{"compound": "WZnO₄", "space_group": "P2/c, No. 13", "method": "DFT-PBE", "lattice constant a [Å]": 4.738, "lattice constant b [Å]": 5.819, "lattice constant c [Å]": 4.978, "density [g/cm³]": 7.579, "mean distance to the nearest neighbour [Å]": 1.893, "β of the conventional cell [°]": 90.88, "observed": "a = 4.68, b = 5.712, c = 4.933 Å (wolframite, powder x-ray diffraction, on the paper's own axes), density = 7.87 g/cm³"}
{"compound": "InCuSe₂", "space_group": "P4̄m2, No. 115", "system": "ε_biax = +2% in the (001) plane", "method": "DFT-r2SCAN", "lattice constant a [Å]": 4.209, "lattice constant c [Å]": 5.625, "density [g/cm³]": 5.605, "mean distance to the nearest neighbour [Å]": 2.487, "shortest distance from Se to its first shell of neighbours [Å]": 2.439, "longest distance from Se to its first shell of neighbours [Å]": 2.631, "observed": "unstrained InCuSe2 (chalcopyrite, I-42d): density = 5.77 g/cm³"}
{"compound": "NiCo₆Ru", "space_group": "Pm, No. 6", "system": "-2.25% strain applied along the [001] axis", "method": "DFT-PBEsol", "lattice constant a [Å]": 4.337, "lattice constant b [Å]": 2.487, "lattice constant c [Å]": 8.024, "density [g/cm³]": 9.986, "mean distance to the nearest neighbour [Å]": 2.408, "shortest distance from Co to its first shell of neighbours [Å]": 2.382}
{"compound": "Ga₃Os", "space_group": "P4₂/mnm, No. 136", "method": "DFT-r2SCAN", "lattice constant a [Å]": 6.485, "lattice constant c [Å]": 6.784, "density [g/cm³]": 9.300, "mean distance to the nearest neighbour [Å]": 2.453}
{"compound": "PdCoFe₂", "space_group": "P4/mmm, No. 123", "system": "ε_biax = -3% in the (001) plane", "method": "DFT-PBE", "lattice constant a [Å]": 2.665, "lattice constant c [Å]": 7.015, "density [g/cm³]": 9.236, "mean distance to the nearest neighbour [Å]": 2.509, "shortest distance from Co to its first shell of neighbours [Å]": 2.457, "longest distance from Co to its first shell of neighbours [Å]": 2.665}
{"compound": "HgS", "space_group": "P6₃mc, No. 186", "system": "+1% strain applied along the [112̄0] axis", "method": "DFT-PBEsol", "lattice constant a [Å]": 4.155, "lattice constant c [Å]": 33.89, "density [g/cm³]": 7.565, "mean distance to the nearest neighbour [Å]": 2.549, "shortest distance from Hg to its first shell of neighbours [Å]": 2.548, "longest distance from Hg to its first shell of neighbours [Å]": 2.555, "observed": "unstrained HgS (phase not stated): density = 7.73 g/cm³"}
{"compound": "MnAs₂F₁₂", "space_group": "I4̄2d, No. 122", "method": "PBE+U", "lattice constant a [Å]": 7.666, "lattice constant c [Å]": 15.64, "observed": "a = 7.508, c = 15.444 Å (293 K)"}
{"compound": "Si₂CGe", "space_group": "Cm, No. 8", "system": "ε_biax = +1% in the (010) plane", "method": "DFT-PBEsol", "lattice constant a [Å]": 12.72, "lattice constant b [Å]": 3.414, "lattice constant c [Å]": 6.182, "density [g/cm³]": 3.848, "mean distance to the nearest neighbour [Å]": 2.046, "shortest distance from Ge to its first shell of neighbours [Å]": 2.282}
{"compound": "BaCaCr2O6", "space_group": "P4/mmm", "system": "no spin", "method": "DFT-PBEsol", "lattice constant a [Å]": 3.791, "lattice constant c [Å]": 7.571, "density [g/cm³]": 5.760, "mean distance to the nearest neighbour [Å]": 2.028}
{"compound": "CoAuAgO₂", "space_group": "C2/c, No. 15", "method": "PBE+U", "lattice constant a [Å]": 8.264, "lattice constant b [Å]": 9.682, "lattice constant c [Å]": 5.816, "β of the conventional cell [°]": 132.3}
{"compound": "Pd₃Mg₃As₄", "space_group": "P4̄3m, No. 215", "system": "+1.6% strain applied along the [111] axis", "method": "DFT-PBEsol", "lattice constant a [Å]": 5.937, "density [g/cm³]": 5.492, "mean distance to the nearest neighbour [Å]": 2.545, "shortest distance from Mg to its first shell of neighbours [Å]": 2.768, "longest distance from Mg to its first shell of neighbours [Å]": 2.992, "mean transverse strain [%]": -0.630}
{"compound": "TiZr₂HfO₈", "space_group": "Pmm2, No. 25", "method": "DFT-PBEsol", "lattice constant a [Å]": 3.528, "lattice constant b [Å]": 3.530, "lattice constant c [Å]": 10.29, "density [g/cm³]": 6.955, "mean distance to the nearest neighbour [Å]": 2.026}
{"compound": "NbMnBa₄O₈", "space_group": "Cmmm, No. 65", "method": "PBE+U", "lattice constant a [Å]": 5.881, "lattice constant b [Å]": 13.20, "lattice constant c [Å]": 5.868}
{"compound": "Co₂NiSm₄O₁₀", "space_group": "I4/mmm, No. 139", "method": "PBE+U", "lattice constant a [Å]": 3.784, "lattice constant c [Å]": 27.25}
{"compound": "SrCaZr2O6", "space_group": "Imm2", "system": "at 5 GPa", "method": "DFT (LDA)", "lattice constant a [Å]": 5.663, "lattice constant b [Å]": 7.905, "lattice constant c [Å]": 5.661, "density [g/cm³]": 5.323, "mean distance to the nearest neighbour [Å]": 2.111, "shortest distance from O to its first shell of neighbours [Å]": 2.051}
{"compound": "Bi₂InTlF₈", "space_group": "Cm, No. 8", "system": "-0.5% strain applied along the [100] axis", "method": "DFT-PBE", "lattice constant a [Å]": 8.018, "lattice constant b [Å]": 8.111, "lattice constant c [Å]": 8.233, "density [g/cm³]": 5.516, "mean distance to the nearest neighbour [Å]": 2.297, "shortest distance from F to its first shell of neighbours [Å]": 2.163}